Calculated properties

Formula & Symmetry & Case & Functional & Remark & Result & experimental value \\
\hline
BaPbHf2O6 & Amm2 & Ga substituting for Pb, 1 in 4 & HSE06 hybrid DFT & - & calculated largest gap near E_F 1.903 eV; calculated occupied-unoccupied gap 1.903 eV; total spin magnetic moment of the cell 1 μ_B; maximum local spin moment 0.224 μ_B & - \\
YRuP & P-62m & Ni at the Ru position, 1 in 9 & HSE06 hybrid DFT & - & substitutional energy 0.6 eV & - \\
rock-salt TaC & Fm-3m & Cu substituting for Ta, 1 in 16 & HSE06 hybrid DFT & - & near-Fermi-level density of states (DOS, window half-width ≈ 0.4 eV) 0.278 states/eV per atom & - \\
Rb2NaRhBr6 & - & film with its surfaces parallel to the (10-10) planes, about 13 Å thick (on the ordered crystal's own axes), with K for the outermost Rb & r2SCAN meta-GGA & - & calculated band gap 1.9 eV & - \\
Fe2Ir5Rh5 & P-1 & neutral antisite Ir on the Rh sublattice (next to 2 Fe, 8 Ir and 2 Rh), 36-atom cell & r2SCAN meta-GGA & not the ground state & near-Fermi-level density of states (DOS, window half-width ≈ 0.4 eV) 0.995 states/eV per atom; spin polarization near the Fermi level 3.37 %; total spin magnetic moment of the cell 20.65 μ_B; maximum local spin moment 3.183 μ_B & - \\
YScTe3 & P21/m & - & DFT (PBEsol) & - & bulk modulus 31 GPa & - \\
Cu3AsS4 & P-43m & Ag at the As position, 1 in 4 & r2SCAN meta-GGA & - & lattice parameter a 5.268 Å; avg. dopant–NN distance (4 neighbors) 2.459 Å; relative variation of the volume per atom 0.663 % & - \\
PtNi2Cu3Al6 & I4mm & - & DFT (PBEsol) & - & near-Fermi-level density of states (DOS, window half-width ≈ 0.4 eV) 0.270 states/eV per atom; Voigt–Reuss–Hill shear modulus 61.03 GPa; isotropic Young's modulus in the Voigt–Reuss–Hill (VRH) scheme 162.0 GPa; elastic stiffness c11 264.8 GPa; elastic stiffness c12 59.92 GPa; elastic stiffness c13 141.1 GPa & - \\
LaFeCoB2 & I-4m2 & - & HSE06 hybrid DFT & doubtful: it includes the strain energy of another functional's geometry & enthalpy of formation -0.1 eV atom⁻¹ & - \\
Sc6SbAs3S2 & P-1 & neutral As-site vacancy (site 1 of 2), 36-atom cell, from the pure elements & r²SCAN+SOC & doubtful: it includes the strain energy of another functional's geometry & E_form 3.8 eV & - \\
HfPd5Cu2 & C2/m & neutral Pd-site vacancy (next to 4 Cu, 2 Hf and 6 Pd), 32-atom cell, from the pure elements & PET-OMat-S (machine-learned potential) & - & E_form 1.8 eV & - \\
ScNbO4 & C2/c & - & DFT-LDA & - & calculated band gap 3.3 eV & ScNbO4 (monoclinic wolframite-type, P2/c): band gap = 4.8 eV (powder, UV-vis diffuse reflectance) \\
BaAg2O2 & I41/amd & - & r2SCAN meta-GGA & - & onset energy of strong light absorption (abs. coeff. 10/μm) 2.763 eV; reflectivity R(λ = 589 nm) 19.70 %; index of refraction n for 589 nm light 2.596; imaginary part of the refractive index at 589 nm 0.001; index of refraction n for 193 nm light 1.735; imaginary part of the refractive index at 193 nm 1.097 & - \\
Ba2TiMnSe6 & - & film with its surfaces parallel to the (10-10) planes, about 12 Å thick & DFT (PBEsol) & not the ground state & work function Φ 4.1 eV & - \\
YNb2Ru3 & P4/mmm & (110) surface, 8.9 Å film & r2SCAN meta-GGA & - & mean nearest-neighbor separation 2.662 Å; height difference between the highest and lowest nuclei in the film 7.647 Å; shortest interatomic distance d_min 2.483 Å & - \\
Cr2ZrS4 & C2/m & - & LDA+SOC & - & near-Fermi-level density of states (DOS, window half-width ≈ 0.2 eV) 0.518 states/eV per atom; maximum local spin moment 2.576 μ_B; maximum on-site orbital magnetic moment (absolute value) 0.015 μ_B & - \\